Computed values

Within HSE06@PBE, ZrSnSi₂O₈ (Immm) is found to have a calculated band gap of 4.32 eV. tin aluminum indium nitride (Sn₄AlInN₂) (P6̄m2) was studied in PW91, where its calculated band gap equals 0.00 eV. gallium arsenide (GaAs) (-2.4% biaxial strain in the (001) plane) was studied in HSE06@PBE, where its calculated band gap equals 1.00 eV. Measurements on unstrained GaAs (sphalerite, F-43m) find a band gap of 1.43 eV (at Γ). Mn3NiCu2Al6 (P2/m) (at 3 GPa) was studied in DFT (PBE), where its calculated band gap equals 0.00 eV. lanthanum oxide (La₂O₃) (Pbcn) was studied in LAK, where its calculated band gap equals 4.48 eV. In experiments on La2O3 (P-3m1), the band gap is 5.5 eV. Within PBE0@PBE, SnSi₃O₈ (C2) (at 3 GPa) is found to have a calculated band gap of 6.05 eV. CdGe₂I₆ (P3̄m1) (+2.25% shear strain between [11-20] and [1-100]) was studied in HSE06@PBE, where its calculated band gap equals 2.45 eV. chalcopyrite MgSiN₂ (+3% uniaxial strain along [110]) was studied in HSE06@PBE, where its calculated band gap equals 4.88 eV. In experiments on unstrained MgSiN2 (wurtzite-type superstructure, orthorhombic, Pna21), the band gap is 5.6 eV (powder, X-ray absorption and emission spectroscopy). Within PBEsol+D3(BJ), Cd8S7Se (P3m1) (+3% uniaxial strain along [1-100]) is found to have a calculated band gap of 0.78 eV. Within rev-vdW-DF2, ReCl6 (R-3) (at 6 GPa) is found to have a calculated band gap of 0.00 eV. Within DFT (PBEsol), Cd₃ZnSSe₃ (Pm) (+2.4% biaxial strain in the (001) plane) is found to have a calculated band gap of 0.36 eV. B1 LiCl (+1.5% biaxial strain in the (110) plane) was studied in GW (G0W0 from PBEsol), where its calculated band gap equals 8.81 eV. In experiments on unstrained LiCl (Fm-3m), the band gap is 9.4 eV. cubic perovskite CaHfO₃ (at 9 GPa) was studied in HSE06@PBE, where its calculated band gap equals 5.65 eV. Al4O5 (Cmcm) (on the lattice of Fe4O5) was studied in DFT (PBEsol), where its calculated band gap equals 0.54 eV. GeZr2O6 (C2) was studied in GW (G0W0 from PBE), where its calculated band gap equals 6.46 eV. lead cadmium sulfide (PbCdS₂) (Cm) was studied in AM05, where its calculated band gap equals 1.31 eV. magnesium chloride (MgCl₂) (P6₃/mmc) was studied in DFT (PBE), where its calculated band gap equals 3.60 eV. In experiments on MgCl2 (R-3m), the band gap is 9.2 eV. Within WC, titanium niobium silicide (TiNbSi₄) (I4/mmm) (on the lattice of ScNbSi4) is found to have a calculated band gap of 0.00 eV. Hf₅CN₄ (R3̄m) (+3% biaxial strain in the (0001) plane) was studied in DFT (PBE), where its calculated band gap equals 0.00 eV. CuPt-ordered GaAlAs₂ (+2% biaxial strain in the (0001) plane, other dimensions held) was studied in DFT (PBE), where its calculated band gap equals 0.32 eV. Within PBE+D3(BJ), strontium lead tin fluoride (Sr₂PbSnF₈) (P4mm) (on the lattice of Ba2PbSnF8) is found to have a calculated band gap of 3.60 eV. Within DFT (PBE), WRu₂ intermetallic (P3̄m1) is found to have a calculated band gap of 0.00 eV. gallium aluminum phosphide (Ga₇AlP₈) (P4̄m2) (+2.4% biaxial strain in the (001) plane, other dimensions held) was studied in DFT (PBEsol), where its calculated band gap equals 1.29 eV. Within r2SCAN0, 2H-WSe₂ (P6₃/mmc) (-2% biaxial strain in the (0001) plane) is found to have a calculated band gap of 2.16 eV. Measurements on unstrained WSe2 (2H, P63/mmc) find a band gap of 1.2 eV.